gallium(III) nitride, biaxially strained by +1.6% in the (112̄0) plane
functional: Stillinger-Weber (force field)
volume: 11.7 Å³/atom
experiment: unstrained GaN (P63mc): volume = 11.52 Å³/atom (diffraction)

orthorhombic NiGe (Pnma), -0.8% biaxial strain in the (010) plane
functional: DFT (PBE)
volume: 13.6 Å³/atom
experiment: unstrained NiGe (Pnma): volume = 13.40 Å³/atom (diffraction)

GaN₂Y (Pmc2₁)
functional: HSE06@PBE
calculated band gap: 2.31 eV

HfO₆Sr₂Ti (I4/m), biaxially strained by +2.4% in the (001) plane
functional: DFT (PBEsol)
lattice constant a: 5.735 Å
lattice constant c: 7.936 Å
density: 6.332 g/cm³
mean distance to the nearest neighbour: 2.114 Å
shortest distance from Ti to its first shell of neighbours: 1.928 Å
longest distance from Ti to its first shell of neighbours: 2.002 Å

Au₂In (I4/mmm), at the lattice parameters of Au₂Al
functional: DFT (PBEsol)
remark: without LO-TO splitting
top optical phonon: 174 cm-1

O₉Pb₃SnTi₂ (Pmm2), biaxially strained by +1.2% in the (010) plane
functional: DFT (PBE)
energy relative to the unstrained cell: 1.058 meV/atom
mean in-plane stress, positive in tension: 1.203 GPa

O₆SnSr₂Ti (P4/mmm)
functional: DFT (PBEsol)
density: 5.763 g/cm³
mean distance to the nearest neighbour: 2.120 Å
lattice constant a: 3.987 Å
lattice constant c: 7.935 Å
mean distance from the Sn site to its 6 nearest neighbours: 2.015 Å

GeSiO4 (Cmmm), +2% biaxial strain in the (100) plane
functional: PET-MAD-S 1.6+D3(BJ) (machine-learned potential)
volume: 8.8 Å³/atom

γ-silver(I) iodide
functional: DFT (PBE)
static permittivity: 7.5
experiment: static permittivity = 10 (sphalerite)

tetragonal tungstic oxide (P4/nmm)
functional: DFT (PBEsol)
volume: 13.9 Å³/atom
experiment: volume = 13.83 Å³/atom (diffraction)

HfGeO4 (Cmmm)
functional: DFT (PBE)
mean electron mass: 0.32 m_e

TaVMoSi6 (P2), -2.4% biaxial strain in the (001) plane
functional: DFT (PBE)
lattice constant a: 4.565 Å
lattice constant b: 6.341 Å
lattice constant c: 4.705 Å
density: 6.890 g/cm³
mean distance to the nearest neighbour: 2.472 Å
shortest distance from Si to its first shell of neighbours: 2.450 Å

Ga₅P₆Sb (P3m1)
functional: DFT (PBEsol)
density of states within about 0.4 eV of the Fermi level: 0.260 states/eV per atom

spinel AgIn₅S₈, biaxially strained by -1% in the (001) plane
functional: DFT (PBEsol)
density: 4.967 g/cm³
mean distance to the nearest neighbour: 2.505 Å
shortest distance from S to its first shell of neighbours: 2.457 Å
longest distance from S to its first shell of neighbours: 2.702 Å
strain normal to the (001) plane: 1.504 %
experiment: unstrained AgIn5S8 (spinel, Fd-3m): density = 4.85 g/cm³ (directly measured, not X-ray)

GeS₂Sn (Pmn2₁), shear strain of +3% between the [001] and [010] directions
functional: DFT-LDA
remark: doubtful: the k-points may have missed a band edge, or a crossing of bands
mean electron mass: 0.24 m_e

GaInN₂ (P3m1), biaxially strained by -1% in the (0001) plane
functional: GFN1-xTB (tight binding)
lowest optical phonon at the zone centre (negative if imaginary): 78.87 cm⁻¹